Within rMS-RPBEl, scheelite-type BaWO4 (I41/a) is found to have a calculated Eg of 4.93 eV.
Within HSEsol, TiMo2Ga9 (Fmmm) (on the lattice of TiMo2Al9) is found to have a calculated Eg of 0.00 eV.
Within HSEsol, LuWO4 (P2/c) (remark: doubtful: the run may have ended in a false, metastable or unconverged electronic or spin state) is found to have a calculated Eg of 0.00 eV.
Within HSE06+D3(BJ), Y4Sb2S3 (P-3m1) is found to have a calculated Eg of 0.00 eV.
IrF3 (R-3c) was studied in HSE06 hybrid DFT, where its calculated Eg equals 3.18 eV.
Within HSE06 hybrid DFT, Tl2CdSnTe4 (I-42m) is found to have a calculated Eg of 0.32 eV.
Mg2Cd3Te5 (I-4m2) was studied in DD-r²SCANH+SOC, where its calculated Eg equals 2.33 eV. As measured, Cd0.6Mg0.4Te (alloy, F-43m) has a band gap of 2.35 eV (film, 5 K).
Within HSE06 hybrid DFT, Ta4NbCN4 (P3m1) is found to have a calculated Eg of 0.00 eV.